CaAg<sub>2</sub>GaS<sub>4</sub> (No. 121), Te<sub>S</sub>, 1 in 16 by r2SCAN+D3(BJ) → density of states within about 0.4 eV of the Fermi level 0.218 states/eV per atom
BaSrPt (No. 156), V<sub>Ba</sub><sup>×</sup>, 27-atom cell by r2SCAN+SOC → density of states within about 0.4 eV of the Fermi level 0.501 states/eV per atom
Sc<sub>4</sub>Au<sub>3</sub>In (No. 166), V<sub>Au</sub><sup>×</sup> (14-fold site), 32-atom cell by HSE03 → density of states within about 0.4 eV of the Fermi level 0.585 states/eV per atom
Heusler TiCo<sub>2</sub>Al (No. 225) by DFT (r2SCAN) → density of states within about 0.4 eV of the Fermi level 0.351 states/eV per atom, spin polarisation near the Fermi level 83.91 %, largest spin moment on one atom 0.816 μB [measured: ordered moment 0.35 μB (for Co)]